| compound | space group | case | observed | functional | remark | volume per atom [Å³ per atom] |
|---|---|---|---|---|---|---|
| WTiO₄ | Cmmm, no. 65 | - | - | SevenNet-0 (machine-learned potential) | doubtful: it relaxed to a cell whose proportions differ from the given one's by over 8% | 12 |
| ordered Nb₀.₅Ta₀.₅VSi₂ | Pmmm, no. 47 | pressure: 4 GPa | - | WC | - | 14 |
| MoSTe | F4̄3m, no. 216 | - | - | PBE | - | 23 |
| Pt₆CoNiSi₈ | Cm, no. 8 | +1% biaxial strain parallel to (001) | - | PBE | - | 15 |
| LaPd2As2 | I4/mmm | - | - | SevenNet-0 (machine-learned potential) | - | 20 |
| In3Ga3NAs5 | Pm | +1.6% uniaxial strain along [001] | - | MS2 | - | 23 |
| ordered TiSi₀.₅Ge₀.₅O₄ | Imm2, no. 44 | - | - | LAK | - | 10 |
| Th2CoN3 | Immm | - | - | r2SCAN | - | 14 |
| BaPbHf₂O₆ | P4/mmm, no. 123 | - | - | r2SCAN+rVV10 | - | 14 |
| SiGe | P3m1 | - | - | GFN1-xTB (tight binding) | - | 23 |
| sphalerite (ZnS) | - | +0.5% biaxial strain parallel to (111) | unstrained ZnS (F-43m): volume = 20.51 Å³/atom (diffraction) | Stillinger-Weber (force field) | - | 20 |
| Cd3F2Br4 | I4/mmm | - | - | r2SCAN | - | 30 |